| formula | symmetry | system | theory | result | experiment |
|---|---|---|---|---|---|
| Zn8Ge6IrNbO24 | P-1 | - | r2SCANh | net magnetic moment μ 0.00 Bohr magnetons per atom | - |
| BeZnSi2P4 | I-4 | - | HSE06 | calculated VBM–CBM gap 1.95 eV | - |
| cristobalite-type phosphorus oxynitride | I2_12_12_1 | - | HSE06 | calculated VBM–CBM gap 6.74 eV | - |
| Ti8P9 | P63/mmc | (0001) surface | r2SCAN | WF 5.74 eV | - |
| Ni3Ge2 | Pmma | - | PBEsol | rigidity modulus 84 GPa; Young's modulus of elasticity 217 GPa | - |
| Sn7Cd2Te10 | R-3m | - | r2SCAN | net magnetic moment μ 0.00 Bohr magnetons per atom | - |
| CuGe2P3 | Cc | (010) surface | r2SCAN | specific surface energy 0.88 J/m2 | - |
| SrB4O7 | Pmn21 | - | HSE06 | calculated VBM–CBM gap 9.22 eV | optical gap 10.33 eV (orthorhombic Pmn21, optical absorption edge) |